WC run on HgBi2F8 (C2/m) (remark: doubtful: it relaxed to a cell whose proportions differ from the given one's by over 8%) finished: mean atomic volume = 14.6 Å³/atom
GGA-PBEsol run on orthorhombic Cs2PdSe2 (Immm) finished: mean atomic volume = 31.3 Å³/atom
GGA-PBEsol run on tetragonal GeHf3O8 (I-42m) finished: mean atomic volume = 10.7 Å³/atom
r²SCAN run on Sr2MgBN3 (P4/mmm) finished: mean atomic volume = 15.9 Å³/atom
r²SCAN run on hexagonal FeTe (remark: doubtful) finished: mean atomic volume = 19.9 Å³/atom; vs experimental value: volume 17.67 Å³/atom (diffraction)
vdW-DF3-opt1 run on rhombohedral Cd2GeO6Zn3 (R3) finished: mean atomic volume = 13.4 Å³/atom
MACE-MPA-0 (machine-learned potential) run on PbGeO4 (P21/c) finished: mean atomic volume = 11.1 Å³/atom
GGA-PBEsol run on trigonal AlAs2Ga3N2 (P3m1) finished: mean atomic volume = 16.6 Å³/atom
PET-OMat-S+D3(BJ) (machine-learned potential) run on rhombohedral Ag3CsK2Sb2 (R-3m) finished: mean atomic volume = 31.4 Å³/atom
r2SCAN+D3(BJ)-ATM run on monoclinic S8Sn2TiW (C2/m) finished: mean atomic volume = 22.0 Å³/atom
GGA-PBEsol run on CoSnCl5F (P1), at 1 GPa finished: mean atomic volume = 20.2 Å³/atom
GGA-PBEsol run on trigonal Pt2Ru (P-3m1) finished: mean atomic volume = 14.4 Å³/atom
HSE06 run on orthorhombic Mo2Si6W (C222) finished: mean atomic volume = 13.2 Å³/atom
MS-PBEl run on tetragonal Al3Co2Mo (P4/mmm) finished: mean atomic volume = 12.6 Å³/atom
HISS+SOC run on Ca6SnSe2S6 (Fm-3m) finished: mean atomic volume = 25.2 Å³/atom
r²SCAN run on monoclinic CuRhTe4 (P2/m), under uniaxial strain of -1.6% in the [100] direction finished: mean atomic volume = 25.5 Å³/atom
r2SCAN+D3(BJ) run on tetragonal ordered In0.2Al0.8P (I-4m2) finished: mean atomic volume = 21.2 Å³/atom
r²SCAN run on orthorhombic AlRuTi (Cmcm) finished: mean atomic volume = 15.2 Å³/atom
optPBE-vdW run on orthorhombic Ga2NSb (Pmc21), under uniaxial strain of +2.4% in the [100] direction finished: mean atomic volume = 19.9 Å³/atom
r2SCAN+D3(BJ)-ATM run on YGaF6 (Fm-3m) finished: mean atomic volume = 16.6 Å³/atom
HSE06 run on ScZrP2 (R-3m) finished: mean atomic volume = 18.3 Å³/atom
r²SCAN run on monoclinic AlGaS2Se (Cm), under uniaxial strain of -1.2% in the [010] direction finished: mean atomic volume = 22.9 Å³/atom
HSE06 run on rhombohedral ordered In0.6Ga0.4Sb (R3m) finished: mean atomic volume = 32.6 Å³/atom
GGA-PBEsol run on monoclinic O3PdSr (C2/m) finished: mean atomic volume = 13.3 Å³/atom